Formula & Symmetry & Method & Remark & Result & experiment \\
\hline
Magnéli phase tetratitanium heptoxide & - & PBE+D3 & - & a-axis length 5.578 Å; unit-cell parameter b 6.893 Å; length of lattice vector c 7.115 Å; α 64.28 deg; β 71.30 deg; lattice angle γ 75.24 deg & a = 5.593 Å (X-ray diffraction, on the paper's own axes) \\
rock-salt tin telluride & Fm-3m & RPBE & negative for an imaginary frequency, so the structure is unstable in this method & TO(Γ) frequency -55.2 cm^-1 & zone-centre TO phonon = 3.2 meV (rock salt, 4 K) \\
boron subphosphide (B6P) & R-3m & r2SCAN0 & - & ΔH_f -0.34 eV/atom & formation enthalpy = -129.7 kJ/mol (298 K, from white phosphorus; uncertainty up to 25 kcal/mol; assumed Debye temperature used, vapour equilibrium) \\
alunite (KAl3(SO4)2(OH)6) & - & HSEsol & - & elastic constant C33 71.6 GPa; elastic constant C44 44.2 GPa; elastic constant C66 73.2 GPa & - \\
Fe3Si & Fm-3m & optB86b-vdW & - & a-axis length 5.568 Å & a = 5.644 Å (diffraction) \\
cubic cesium silver bismuth bromide & - & revPBE & - & elastic constant C33 18.8 GPa; elastic constant C44 6.1 GPa; elastic constant C66 6.1 GPa & C44 = 10.1 GPa (single crystal, 293 K, Brillouin light scattering) \\
rock-salt HfN & Fm-3m & DFT (PBEsol) & - & a-axis length 4.501 Å & a = 4.51 Å (cubic, combustion-synthesized powder) \\
cobalt ferrite (CoFe2O4) & Imma & B3LYP & - & bulk elastic modulus 183 GPa & CoFe2O4 (Fd-3m): bulk modulus = 185.7 GPa (single crystal, from measured single-crystal elastic constants) \\
filled skutterudite LaRu4P12 & - & SCAN & - & volume per atom 15.4 Å³ per atom & - \\
lanthanum selenide (La3Se4) & I-43d & optB86b-vdW & - & volume per atom 26.3 Å³ per atom & volume = 26.45 Å³/atom (diffraction) \\
chalcopyrite ZnSnP2 & I-42d & PET-OMat, harmonic, on a structure that the potential relaxed and DFT didn't & without LO-TO splitting & maximum zone-center phonon frequency (no LO-TO splitting) 342 cm^-1 & - \\
Ba2Cu3O4Cl2 & I4/mmm & r2SCAN0 & - & μ_spin(Cu) 0.76 μB & ordered moment = 0.58 μB (for Cu, 5 K, neutron powder diffraction) \\
B11 TiAu & P4/nmm & optB88-vdW & - & a-axis length 3.346 Å; length of lattice vector c 6.096 Å & a = 3.33 Å (TiCu type (B11), room-temperature phase) \\
sylvanite AgAuTe4 & - & DFT (r2SCAN) & - & isotropic shear modulus 18.3 GPa; isotropic modulus of elasticity E 45.8 GPa; polycrystalline Poisson's ratio ν 0.254; elastic constant C11 59.1 GPa; elastic constant C12 22.5 GPa; elastic constant C13 22.2 GPa & - \\
tetragonal Ru2Ge3 & - & revTPSS & - & volume per atom 15.0 Å³ per atom & volume = 14.76 Å³/atom (diffraction) \\
CsCl-type TiFe & - & DFT (r2SCAN) & - & volume per atom 12.7 Å³ per atom & volume = 13.18 Å³/atom (diffraction) \\